{"compound": "trigonal Ge₂Sc₂Se₅", "space_group": "P-3m1", "system": "nanosheet, 1 ML", "method": "HSE06", "remark": "doubtful: the k-points may have missed a band edge, or a crossing of bands", "calculated band gap [eV]": 1.3}
{"compound": "tetragonal PbO", "space_group": "P4/nmm", "system": "nanosheet, 2-layer slab", "method": "rVV10", "electron affinity [eV]": 2.6}
{"compound": "orthorhombic TiNiGe₂(100) surface", "space_group": "Pmn2₁", "system": "3.9 Å thick film", "method": "r²SCAN", "density of states within about 0.2 eV of the Fermi level [states/eV per atom]": 0.465}
{"compound": "monoclinic Bi₃SbSeTe₅(010) surface", "space_group": "Cm", "system": "4.3 Å thick film", "method": "PBEsol+D3", "electron affinity [eV]": 3.6}
{"compound": "hexagonal WRh₃(0001) surface", "space_group": "P6₃/mmc", "system": "8.8 Å thick film", "method": "PBEsol", "work function [eV]": 5.2}
{"compound": "GeBi₂Te₄", "system": "nanosheet", "method": "HSE06@PBE", "remark": "doubtful", "electron affinity [eV]": 4.5}
{"compound": "rhombohedral Nb₃Cr₃Ga₂", "space_group": "R32", "method": "PBE", "remark": "doubtful", "density of states within about 0.4 eV of the Fermi level [states/eV per atom]": 1.043}
{"compound": "monoclinic TiNbMoSi₆", "space_group": "P2", "method": "r²SCAN", "lattice constant a [Å]": 4.709, "lattice constant b [Å]": 6.504, "lattice constant c [Å]": 4.718}
{"compound": "LaYSc2O6", "space_group": "I-42m", "method": "PBEsol", "remark": "doubtful", "hole mass (harmonic mean over directions) [m_e]": 0.996}
{"compound": "monoclinic HfTiO₄", "space_group": "C2/m", "method": "PBEsol", "remark": "doubtful: it includes the strain energy of another functional's geometry", "formation energy [eV per atom]": -3.4, "observed": "HfTiO4 (orthorhombic alpha-PbO2 type, disordered, Pbcn): formation enthalpy = -2034 kJ/mol, or -3.513 eV/atom (powder, 298 K, oxide-melt solution calorimetry with tabulated oxide enthalpies)"}
{"compound": "tetragonal NiAg₂Al₃", "space_group": "P4/mmm", "method": "PBE", "density of states within about 0.2 eV of the Fermi level [states/eV per atom]": 0.291, "shear modulus (Hill average) [GPa]": 29.25, "Young's modulus (Hill average) [GPa]": 80.33, "elastic constant C11 [GPa]": 143.4, "elastic constant C12 [GPa]": 94.84, "elastic constant C13 [GPa]": 95.00}
{"compound": "orthorhombic ZrTiN(100) surface", "space_group": "Cmmm", "system": "3.5 Å thick film", "method": "r2SCAN+SOC", "work function [eV]": 3.8}